Computed values

formula, space group, system, method, remark, result, experiment
Cs2AgAs (cesium silver arsenide), "Cmcm, no. 63", biaxially strained by +4.5% in the (001) plane, DFT-r2SCAN, -, V/N 38.9 Å^3/atom, -
VPbO2 (vanadium lead oxide), "R-3m, no. 166", +3% [1-100] uniaxial strain, DFT-HSE06, -, calculated band gap 0.00 eV, -
Nb-Ni compound NbNi2, "P6/mmm, no. 191", -, r²SCAN+rVV10, -, average DOS within approximately ±0.2 eV of the Fermi level 1.359 states/eV per atom; average vF 3.193 10⁵ m/s, -
AlPO4, "P21, no. 4", biaxially strained by -2.4% in the (001) plane, PET-OMat-S (machine-learned potential), -, V/N 15.6 Å^3/atom, unstrained AlPO4 (P3121): volume = 12.89 Å³/atom (diffraction)
Sc-Rh-Fe-Cd compound ScRhFeCd, "F-43m, no. 216", -, PET-OMat-S (machine-learned potential), -, formation energy per atom -0.17 eV per atom, -
ScInN2 (scandium indium nitride), "I41/amd, no. 141", under an applied pressure of 5 GPa, DFT-HSE06, -, calculated band gap 2.63 eV, -
MgV2S4 (magnesium vanadium sulfide), "C2/m, no. 12", -, DFT-PBEsol, -, formation energy per atom -1.17 eV per atom, -
Ca2BiTaO6 (calcium bismuth tantalum oxide), "R-3, no. 148", -, SevenNet-0 (machine-learned potential), -, formation energy per atom -2.59 eV per atom, -
MgGeO3, "P21/m, no. 11", -, GW (G0W0@r²SCAN), -, calculated band gap 6.33 eV, "MgGeO3 (Pbca): optical gap = 5.68 eV (polycrystal, 295 K, diffuse reflectance)"
SrAl2Sb2 (strontium aluminum antimonide), "R-3m, no. 166", -, DFT-PBEsol, -, average DOS within approximately ±0.2 eV of the Fermi level 0.050 states/eV per atom; isotropic shear modulus μ (Hill approximation) 26.48 GPa; aggregate Young's modulus Y (VRH) 66.72 GPa; C11 91.09 GPa; C12 26.81 GPa; C13 29.08 GPa, -
Ti2HgI2Br2, C2/m, -, DFT-r2SCAN, doubtful: the gap is so narrow that the bands may be inverted, hole effective mass (harmonic mean over directions) 1.845 m₀, -
Mg-Pd-Zn compound MgPd2Zn, "P4/mmm, no. 123", -, DFT-r2SCAN, -, unit cell dimension a 2.962 Å; length of lattice vector c 6.745 Å; mass density 8.492 g/cc; ⟨dNN⟩ 2.659 Å, -
ScZrTaO6 (scandium zirconium tantalum oxide), "P42nm, no. 102", biaxially strained by -1.2% in the (001) plane, DFT-PBEsol, -, strain energy Es 3.886 meV per atom; half-trace of the in-plane stress tensor (compression negative) -4.351 GPa, -
scheelite-type HfGeO4, -, -, DD-RSH-CAM+SOC, -, "calculated direct gap Eg,dir 7.778 eV", -
Hf-Fe-Zn compound Hf2FeZn3, "R-3m, no. 166", -, DFT-PBEsol, -, V/N 15.1 Å^3/atom, -
Co-Ni-Ag compound Co2Ni3Ag, "P4/mmm, no. 123", "biaxially strained by +1.5% in the (001) plane, cell otherwise fixed", DFT-HSE06, -, average DOS within approximately ±0.2 eV of the Fermi level 0.310 states/eV per atom; spin polarization around the Fermi energy -24.98 %; largest on-site spin moment 2.013 Bohr magnetons; half-trace of the in-plane stress tensor (compression negative) 1.684 GPa, -